Computed values

With r2SCAN meta-GGA, we obtain for Sr<sub>3</sub>Al<sub>2</sub>MoO<sub>9</sub> (P-3m1) a clamped-ion dielectric permittivity ε(∞) of 4.59, an ionic contribution to the dielectric constant of 20.8, a refractive index of 2.14, an optical anisotropy Δn of 0.002, a below-bandgap Fresnel reflectance of 0.132 and an electronic polarizability volume of 22.1 Å³ per formula unit.

Calculations on LaCu2AlS4 (I222) with HSE06 hybrid DFT yield a clamped-ion dielectric permittivity ε(∞) of 6.79, a refractive index of 2.61, an optical anisotropy Δn of 0.114, a below-bandgap Fresnel reflectance of 0.198 and an electronic polarizability volume of 24.7 Å³ per formula unit.

Calculations on Al5As3S3 (Pmm2) with r2SCAN meta-GGA yield a clamped-ion dielectric permittivity ε(∞) of 6.05, an ionic contribution to the dielectric constant of 2.57, a refractive index of 2.46, an optical anisotropy Δn of 0.088, a below-bandgap Fresnel reflectance of 0.178 and an electronic polarizability volume of 37.7 Å³ per formula unit.

With r2SCAN and r2SCAN+rVV10, we obtain for Ca<sub>4</sub>BiSbO (I4mm) a clamped-ion dielectric permittivity ε(∞) of 8.16, an ionic contribution to the dielectric constant of 11.2, a refractive index of 2.86, an optical anisotropy Δn of 0.113, a below-bandgap Fresnel reflectance of 0.232 and an electronic polarizability volume of 30.3 Å³ per formula unit.

Calculations on hafnium germanate (I4<sub>1</sub>/amd) with HSE06 hybrid DFT yield a clamped-ion dielectric permittivity ε(∞) of 3.77, a refractive index of 1.94, an optical anisotropy Δn of 0.101, a below-bandgap Fresnel reflectance of 0.103 and an electronic polarizability volume of 7.98 Å³ per formula unit.

Calculations on Cu<sub>2</sub>Al<sub>2</sub>TeS<sub>3</sub> (C2) with r2SCAN meta-GGA yield a clamped-ion dielectric permittivity ε(∞) of 6.75, an ionic contribution to the dielectric constant of 2.04, a refractive index of 2.60, an optical anisotropy Δn of 0.014, a below-bandgap Fresnel reflectance of 0.197 and an electronic polarizability volume of 25.5 Å³ per formula unit.

With r2SCAN and r2SCAN+rVV10, we obtain for Ba2CdAs2 (Cmc21) a clamped-ion dielectric permittivity ε(∞) of 9.44, an ionic contribution to the dielectric constant of 7.63, a refractive index of 3.07, an optical anisotropy Δn of 0.060, a below-bandgap Fresnel reflectance of 0.259 and an electronic polarizability volume of 28.4 Å³ per formula unit.

With HSE06 hybrid DFT, we obtain for CdBeSe2 (Pmc21) a clamped-ion dielectric permittivity ε(∞) of 5.91, a refractive index of 2.43, an optical anisotropy Δn of 0.072, a below-bandgap Fresnel reflectance of 0.174 and an electronic polarizability volume of 13.3 Å³ per formula unit.

Calculations on MgNiSiO<sub>4</sub> (Pnma) with HSE06 hybrid DFT yield a clamped-ion dielectric permittivity ε(∞) of 3.07, a refractive index of 1.75, an optical anisotropy Δn of 0.102, a below-bandgap Fresnel reflectance of 0.075 and an electronic polarizability volume of 7.00 Å³ per formula unit.

With HSE06 hybrid DFT, we obtain for CaFeF<sub>6</sub> (P-1) a clamped-ion dielectric permittivity ε(∞) of 2.45, a refractive index of 1.56, an optical anisotropy Δn of 0.042, a below-bandgap Fresnel reflectance of 0.048 and an electronic polarizability volume of 8.57 Å³ per formula unit.

With r2SCAN and r2SCAN+rVV10, we obtain for Cs2LiInCl6 (R-3m) a clamped-ion dielectric permittivity ε(∞) of 2.92, an ionic contribution to the dielectric constant of 4.70, a refractive index of 1.71, an optical anisotropy Δn of 0.005, a below-bandgap Fresnel reflectance of 0.068 and an electronic polarizability volume of 25.4 Å³ per formula unit.

Calculations on LiH<sub>3</sub>As<sub>2</sub>O<sub>7</sub> (C2/m) with HSE06 hybrid DFT yield a clamped-ion dielectric permittivity ε(∞) of 2.65, a refractive index of 1.63, an optical anisotropy Δn of 0.050, a below-bandgap Fresnel reflectance of 0.057 and an electronic polarizability volume of 11.3 Å³ per formula unit.

With r2SCAN+U and HSE06, we obtain for CaCoF<sub>4</sub> (I4<sub>1</sub>/a) a clamped-ion dielectric permittivity ε(∞) of 2.26, an ionic contribution to the dielectric constant of 14.2, a refractive index of 1.50, an optical anisotropy Δn of 0.002, a below-bandgap Fresnel reflectance of 0.040 and an electronic polarizability volume of 5.31 Å³ per formula unit.

Calculations on gallium monophosphide (P4<sub>2</sub>/mnm) with r2SCAN meta-GGA yield a clamped-ion dielectric permittivity ε(∞) of 8.87, an ionic contribution to the dielectric constant of 1.93, a refractive index of 2.98, an optical anisotropy Δn of 0.084, a below-bandgap Fresnel reflectance of 0.247 and an electronic polarizability volume of 7.38 Å³ per formula unit. When GaP (F-43m) is measured, the electronic permittivity is 9.1 (300 K). When GaP (sphalerite, F-43m) is measured, the refractive index is 3.37.

With r2SCAN meta-GGA, we obtain for SrNb2O6 (C2/m) a clamped-ion dielectric permittivity ε(∞) of 3.85, an ionic contribution to the dielectric constant of 10.8, a refractive index of 1.96, an optical anisotropy Δn of 0.183, a below-bandgap Fresnel reflectance of 0.106 and an electronic polarizability volume of 15.4 Å³ per formula unit.

With HSE06 hybrid DFT, we obtain for wurtzite BP (P63mc) a clamped-ion dielectric permittivity ε(∞) of 8.29, a refractive index of 2.88, an optical anisotropy Δn of 0.078, a below-bandgap Fresnel reflectance of 0.235 and an electronic polarizability volume of 3.95 Å³ per formula unit. When BP (F-43m) is measured, the electronic permittivity is 7.8 (300 K) and the refractive index is 3.1 (at 589 nm).

Calculations on Ni2NbBO6 (Pnma) with r2SCAN+U and HSE06 yield a clamped-ion dielectric permittivity ε(∞) of 4.31, an ionic contribution to the dielectric constant of 7.45, a refractive index of 2.08, an optical anisotropy Δn of 0.073, a below-bandgap Fresnel reflectance of 0.122 and an electronic polarizability volume of 12.3 Å³ per formula unit.

With HSE06 hybrid DFT, we obtain for calcium hydride bromide (P4/nmm) a clamped-ion dielectric permittivity ε(∞) of 3.68, a refractive index of 1.92, an optical anisotropy Δn of 0.023, a below-bandgap Fresnel reflectance of 0.099 and an electronic polarizability volume of 6.51 Å³ per formula unit.

With r2SCAN and HSE06, we obtain for gadolinium disilicate (P2<sub>1</sub>/c) a clamped-ion dielectric permittivity ε(∞) of 3.35, an ionic contribution to the dielectric constant of 9.71, a refractive index of 1.83, an optical anisotropy Δn of 0.029, a below-bandgap Fresnel reflectance of 0.086 and an electronic polarizability volume of 13.7 Å³ per formula unit.

With HSE06 hybrid DFT, we obtain for spodiosite-type Ca<sub>2</sub>(PO<sub>4</sub>)Cl a clamped-ion dielectric permittivity ε(∞) of 2.78, a refractive index of 1.67, an optical anisotropy Δn of 0.020, a below-bandgap Fresnel reflectance of 0.063 and an electronic polarizability volume of 10.3 Å³ per formula unit. Experimentally, Ca2(PO4)Cl (Pbcm) has a refractive index of 1.65 (at 589 nm, least principal value).

Calculations on AgGaGeSe<sub>4</sub> (I-4) with r2SCAN and r2SCAN+rVV10 yield a clamped-ion dielectric permittivity ε(∞) of 7.71, an ionic contribution to the dielectric constant of 2.61, a refractive index of 2.78, an optical anisotropy Δn of 0.009, a below-bandgap Fresnel reflectance of 0.221 and an electronic polarizability volume of 28.7 Å³ per formula unit.

With HSE06 hybrid DFT, we obtain for Zr<sub>2</sub>RuPdSb<sub>2</sub> (I-42d) a clamped-ion dielectric permittivity ε(∞) of 15.5, a refractive index of 3.93, an optical anisotropy Δn of 0.026, a below-bandgap Fresnel reflectance of 0.353 and an electronic polarizability volume of 25.1 Å³ per formula unit.

With r2SCAN meta-GGA, we obtain for cadmium diphosphide (I4<sub>1</sub>22) a clamped-ion dielectric permittivity ε(∞) of 9.92, an ionic contribution to the dielectric constant of 3.54, a refractive index of 3.15, an optical anisotropy Δn of 0.318, a below-bandgap Fresnel reflectance of 0.268 and an electronic polarizability volume of 12.0 Å³ per formula unit. In the lab, CdP2 (P43212) shows a refractive index of 3.422 (single crystal, at 632.8 nm, in the basal plane, 293 K). In the lab, CdP2 (tetragonal) shows an electronic permittivity of 7.7 (single crystal, along c, 300 K, infrared reflectivity oscillator fit).

Calculations on double perovskite Sr<sub>2</sub>CaIrO<sub>6</sub> with HSE06 hybrid DFT yield a clamped-ion dielectric permittivity ε(∞) of 4.74, a refractive index of 2.18, an optical anisotropy Δn of 0.042, a below-bandgap Fresnel reflectance of 0.137 and an electronic polarizability volume of 18.2 Å³ per formula unit.

With r2SCAN meta-GGA, we obtain for lithium orthogermanate (Cmcm) a clamped-ion dielectric permittivity ε(∞) of 2.80, an ionic contribution to the dielectric constant of 4.01, a refractive index of 1.67, an optical anisotropy Δn of 0.036, a below-bandgap Fresnel reflectance of 0.064 and an electronic polarizability volume of 7.66 Å³ per formula unit.

With r2SCAN meta-GGA, we obtain for BaZn<sub>2</sub>V<sub>2</sub>O<sub>8</sub> (P-3) a clamped-ion dielectric permittivity ε(∞) of 3.22, an ionic contribution to the dielectric constant of 5.21, a refractive index of 1.79, an optical anisotropy Δn of 0.034, a below-bandgap Fresnel reflectance of 0.081 and an electronic polarizability volume of 22.1 Å³ per formula unit.

With HSE06 hybrid DFT, we obtain for calcium wolframate (I4<sub>1</sub>/a) a clamped-ion dielectric permittivity ε(∞) of 3.45, a refractive index of 1.86, an optical anisotropy Δn of 0.012, a below-bandgap Fresnel reflectance of 0.090 and an electronic polarizability volume of 8.37 Å³ per formula unit. Measurements on CaWO4 (I41/a) find an electronic permittivity of 3.65 (scheelite, in the basal plane), a refractive index of 1.92 (scheelite, at 589 nm, mean index) and a size of the birefringence of 0.017 (scheelite, single crystal, natural gem mineral).

Calculations on ZrTi<sub>2</sub>O<sub>6</sub> (P1) with r2SCAN meta-GGA yield a clamped-ion dielectric permittivity ε(∞) of 5.91, an ionic contribution to the dielectric constant of 48.0, a refractive index of 2.43, an optical anisotropy Δn of 0.195, a below-bandgap Fresnel reflectance of 0.174 and an electronic polarizability volume of 14.5 Å³ per formula unit.

With r2SCAN and r2SCAN+rVV10, we obtain for BaBi<sub>2</sub>SnS<sub>6</sub> (R3) a clamped-ion dielectric permittivity ε(∞) of 9.43, an ionic contribution to the dielectric constant of 30.0, a refractive index of 3.07, an optical anisotropy Δn of 0.009, a below-bandgap Fresnel reflectance of 0.259 and an electronic polarizability volume of 48.0 Å³ per formula unit.

Calculations on rippite (KNbSi<sub>2</sub>O<sub>7</sub>) with r2SCAN meta-GGA yield a clamped-ion dielectric permittivity ε(∞) of 3.01, an ionic contribution to the dielectric constant of 6.27, a refractive index of 1.73, an optical anisotropy Δn of 0.008, a below-bandgap Fresnel reflectance of 0.072 and an electronic polarizability volume of 15.0 Å³ per formula unit.

With HSE06 hybrid DFT, we obtain for SnNb<sub>3</sub>(PO<sub>4</sub>)<sub>6</sub> (R3) a clamped-ion dielectric permittivity ε(∞) of 3.21, a refractive index of 1.79, an optical anisotropy Δn of 0.038, a below-bandgap Fresnel reflectance of 0.080 and an electronic polarizability volume of 49.2 Å³ per formula unit.

Calculations on Na<sub>3</sub>La<sub>2</sub>(BO<sub>3</sub>)<sub>3</sub> (Amm2) with HSE06 hybrid DFT yield a clamped-ion dielectric permittivity ε(∞) of 2.89, a refractive index of 1.70, an optical anisotropy Δn of 0.023, a below-bandgap Fresnel reflectance of 0.067 and an electronic polarizability volume of 19.6 Å³ per formula unit.